{"compound": "dolomite CaMgC2O6", "space_group": "No. 148", "system": "P = 6 GPa", "method": "HSE06@PBE", "calculated band-gap energy [eV]": 7.33}
{"compound": "PbF2", "space_group": "Fm-3m", "system": "at 5 GPa", "method": "GW (G0W0@PBEsol)", "calculated band-gap energy [eV]": 6.30, "experiment": "PbF2 (cubic, Fm-3m) at ambient pressure: band gap 5.0 eV"}
{"compound": "SiC", "space_group": "No. 156", "method": "vdW-DF2", "calculated band-gap energy [eV]": 1.08, "experiment": "SiC (hexagonal, P63mc): band gap 2.86 eV (single crystal)"}
{"compound": "Li2O", "space_group": "Fm-3m", "system": "+1.5% shear strain between [001] and [110]", "method": "GW (G0W0@PBE)", "calculated band-gap energy [eV]": 7.32, "experiment": "unstrained Li2O (Fm-3m): optical gap 6.6 eV (optical absorption)"}
{"compound": "Hf3SiN4", "space_group": "Pm-3m", "method": "HSE06", "calculated band-gap energy [eV]": 0.00}
{"compound": "AlB2N2P", "space_group": "No. 119", "system": "biaxial ε_∥ = +2.4%, (001) plane", "method": "HSE06@PBE", "calculated band-gap energy [eV]": 2.00}
{"compound": "Ti2CGe MAX phase", "space_group": "No. 194", "system": "biaxial ε_∥ = +1%, (0001) plane", "method": "PBEsol", "calculated band-gap energy [eV]": 0.00, "experiment": "unstrained Ti2CGe (P63/mmc): band gap 0 eV (a metal, no gap)"}
{"compound": "SnSi3", "space_group": "No. 156", "system": "biaxial ε_∥ = +2%, (0001) plane", "method": "PBEsol", "calculated band-gap energy [eV]": 0.00}
{"compound": "Si2GeSn", "space_group": "No. 25", "method": "PBE0", "remark": "doubtful: the step to a band edge, which was taken from another method's bands, may not hold here", "calculated band-gap energy [eV]": 1.30}
{"compound": "Li2F", "space_group": "No. 164", "system": "at the lattice parameters of Ag2F", "method": "r2SCAN", "calculated band-gap energy [eV]": 0.00}
{"compound": "CaC2-I", "method": "PBE0@PBE", "calculated band-gap energy [eV]": 3.34}
{"compound": "rock-salt CaS", "system": "biaxial ε_∥ = +0.8%, (001) plane", "method": "PBE+D3(BJ)", "calculated band-gap energy [eV]": 2.34, "experiment": "unstrained CaS (NaCl structure, Fm-3m): band gap 4.43 eV (2 K, indirect, X-Gamma)"}
{"compound": "CuRu3Al2", "space_group": "No. 164", "method": "PBE", "calculated band-gap energy [eV]": 0.00}
{"compound": "SrH2", "space_group": "No. 225", "method": "PBE+D3(BJ)", "calculated band-gap energy [eV]": 0.88}
{"compound": "NaCl-type YS", "system": "biaxial ε_∥ = +0.8%, (001) plane", "method": "LDA (VWN)", "calculated band-gap energy [eV]": 0.00, "experiment": "unstrained YS (Fm-3m): band gap 0 eV (a metal, no gap)"}
{"compound": "GaAlSb2", "space_group": "No. 115", "method": "HSE06@PBE", "calculated band-gap energy [eV]": 0.99}
{"compound": "hcp Mg", "system": "biaxial ε_∥ = +1.5%, (10-10) plane", "method": "PBE+rVV10L", "calculated band-gap energy [eV]": 0.00, "experiment": "unstrained Mg (P63/mmc): band gap 0 eV (a metal, no gap)"}
{"compound": "Ti2CSn MAX phase", "space_group": "P63/mmc", "system": "+1% uniaxial strain along [0001]", "method": "PW91", "calculated band-gap energy [eV]": 0.00}
{"compound": "wurtzite MgSe", "space_group": "No. 186", "system": "P = 1.5 GPa", "method": "GW (G0W0@PBE)", "calculated band-gap energy [eV]": 4.22, "experiment": "MgSe (zinc blende, F-43m) at ambient pressure: band gap 4.05 eV (300 K)"}
{"compound": "InF3", "space_group": "No. 167", "method": "HSE06@PBE", "calculated band-gap energy [eV]": 6.30, "experiment": "band gap 8.2 eV"}
{"compound": "cubic Li2S", "system": "under biaxial strain of +3% in the (110) plane, other dimensions fixed", "method": "GW (G0W0@PBE)", "calculated band-gap energy [eV]": 4.94}
{"compound": "hexagonal TiB2", "system": "P = 3 GPa", "method": "PBEsol", "calculated band-gap energy [eV]": 0.00, "experiment": "TiB2 (P6/mmm) at ambient pressure: band gap 0 eV (a metal, no gap)"}
{"compound": "InAl2PAs2", "space_group": "P3m1", "system": "on the lattice of GaAl2PAs2", "method": "HSE06@PBE", "calculated band-gap energy [eV]": 1.36}
{"compound": "CaMg2Sb2", "space_group": "No. 164", "system": "biaxial ε_∥ = -1.5%, (0001) plane", "method": "WC", "calculated band-gap energy [eV]": 0.88}